First-principles data

r2SCAN predicts that MoZn5 (#65) has a magnetization M of 0.0 Bohr magnetons per atom.

r2SCAN predicts that CoNi (#187) has a magnetization M of 1.3 Bohr magnetons per atom. In the lab, Co0.5Ni0.5 (alloy, fcc, Fm-3m) shows a saturation moment per atom of 1.173 μB (298 K).

r²SCAN+rVV10 gives Mg2Fe2Se5 (#11) a magnetization M of 0.0 Bohr magnetons per atom.

r2SCAN predicts that TiTaOs8 (#6) has a magnetization M of 0.0 Bohr magnetons per atom.

r2SCAN gives MoC (I41md) a magnetization M of 0.0 Bohr magnetons per atom.

r2SCAN gives GeTcO4 (#12) a magnetization M of 0.0 Bohr magnetons per atom.

r2SCAN gives Sc4Fe7Si (#164) a magnetization M of 0.0 Bohr magnetons per atom.

r2SCAN predicts that SrCaRu4As4 (#65) has a magnetization M of 0.0 Bohr magnetons per atom.

r2SCAN predicts that Hf3Fe3GaGe2 (#189) has a magnetization M of 0.0 Bohr magnetons per atom.

r²SCAN+rVV10 gives germanium(II) selenide (GeSe) (#63) a magnetization M of 0.0 Bohr magnetons per atom.

r2SCAN predicts that cadmium thioindate (CdIn2S4) (#227) has a magnetization M of 0.0 Bohr magnetons per atom.

r2SCAN gives LuMoGe (Amm2) a magnetization M of 0.0 Bohr magnetons per atom.

r2SCAN predicts that NiCoSe4 (P21/c) has a magnetization M of 0.2 Bohr magnetons per atom.

r²SCAN+rVV10 gives Sc2S5 (#2) a magnetization M of 0.0 Bohr magnetons per atom.

r2SCAN predicts that Sc2GeS3 (#164) has a magnetization M of 0.0 Bohr magnetons per atom.

PBEsol predicts that TiFe2GaC2 (#194) has a magnetization M of 0.0 Bohr magnetons per atom.

r2SCAN gives Li2MgMn2O6 (#20) (remark: the magnetic order is undecided) a magnetization M of 0.0 Bohr magnetons per atom.

r2SCAN gives Cu3GaO3 (#194) a magnetization M of 0.0 Bohr magnetons per atom.

r2SCAN predicts that FeNi2 (#65) has a magnetization M of 1.5 Bohr magnetons per atom. As measured, FeNi2 (alloy, Fm-3m) has a saturation moment per atom of 1.444 μB (2 K, SQUID).

r²SCAN+U gives BaYNiO4 (#19) a magnetization M of 0.0 Bohr magnetons per atom.

r²SCAN+rVV10 gives YAu3P2 (#227) a magnetization M of 0.0 Bohr magnetons per atom.

r2SCAN predicts that Fe4Co8Al3P (#166) has a magnetization M of 1.4 Bohr magnetons per atom.

r2SCAN gives V3Ga2N (#213) a magnetization M of 0.0 Bohr magnetons per atom.

r²SCAN+rVV10 gives Co2PdBi (P3) (remark: the magnetic order is undecided) a magnetization M of 0.9 Bohr magnetons per atom.